We ran PBE+D3(BJ) on orthorhombic AgCuO$_4$ in Imma and found that its N(E) within ~0.4 eV of E$_F$ is 0.639 states/eV per atom.
We ran DFT (PBE) on rhombohedral AgCuBr$_2$(11$\bar{2}$0) in R3m (6.3 Å film) and found that its surface energy per unit area is -0.01 J/m^2.
When zincblende cadmium sulfide(110) in F$\bar{4}$3m (16.7 Å film) is calculated with PET-OMAD-S (machine-learned potential), the surface energy per unit area is 0.42 J/m^2.
When rhombohedral RhPt(11$\bar{2}$0) in R$\bar{3}$m (6.9 Å film) is calculated with PET-MAD-S 1.6 (machine-learned potential), the surface energy per unit area is 2.32 J/m^2.
We ran r2SCAN+rVV10 on CrSBr in Pmmn and found that its a-axis length is 3.527 Å, its lattice constant b is 4.744 Å, its cell length c is 7.961 Å, its mass per unit volume is 4.087 g cm⁻³, its average nearest-neighbor distance is 2.428 Å and its avg. interlayer spacing is 7.961 Å. In experiments on it, a = 3.511, b = 4.746, c = 7.916 Å (orthorhombic layered, 10 K, quoted from earlier measurement, on the paper's own axes) and the density is 4.148 g/cm³ (single crystal, 100 K, single-crystal XRD).
When a sheet of BiAs2SbSe3Te3 is calculated with SevenNet-0+D3(BJ) (machine-learned potential), the E$_f$ is -0.09 eV per atom.
We ran PBE+D3(BJ) on rhombohedral BiAsSe$_2$Te in R3m and found that its direction-averaged hole mass m$_h$ (harmonic mean) is 0.162 m₀.
We ran PET-MAD-S 1.6+D3(BJ) (machine-learned potential) on a sheet of rhombohedral Sb$_2$SeTe$_2$ in R3m (2 layers) and found that its cleaving energy is 0.39 J/m^2.
We ran PW91 on Heusler LiPd$_2$Ga(110) (10.5 Å film) and found that its calculated band gap is 0.00 eV.
We ran DFT (PBE) on trigonal CaZn$_2$Sb$_2$(10$\bar{1}$1) in P$\bar{3}$m1 (6.9 Å film) and found that its average nearest-neighbor distance is 2.752 Å, its film thickness measured between the outermost atomic centers is 4.223 Å and its minimum interatomic distance is 2.608 Å.
When L12 LaPd$_3$(111) (4.8 Å film) is calculated with DFT (PBEsol), the surface energy per unit area is 1.23 J/m^2.
When tetragonal dizirconium silicide (Zr$_2$Si) in I4/mcm is calculated with DFT (PBEsol), the volume per atom is 18.8 Å³/atom. In experiments on Zr2Si (I4/mcm), the volume is 19.29 Å³/atom (diffraction).
When vanadium at the W position in hexagonal NbWSe$_4$ in P$\bar{6}$m2 (1 in 4) is calculated with PET-OMat-S (machine-learned potential) (remark: doubtful: it includes the strain energy of another functional's geometry), the ΔE$_{sub}$ is -0.56 eV.
We ran DFT (PBE) on a neutral Te-on-Se antisite in HgCdSeTe in R3m (28-atom cell, from the pure elements) and found that its formation energy E$_f$ is 0.14 eV.
We ran DFT (PBE) on hexagonal HfMoN$_2$ in P$\bar{6}$m2 (remark: doubtful: it includes the strain energy of another functional's geometry) and found that its E$_f$ is -1.01 eV per atom.
We ran hybrid DFT (HSE06) on a sheet of graphite (C) in P63/mmc (3 layers) and found that its E$_{vac}$ − E$_F$ is 4.35 eV. Experimentally, C (graphene monolayer, P63/mmc) has a work function of 4.65 eV (monolayer, ultraviolet photoemission spectroscopy).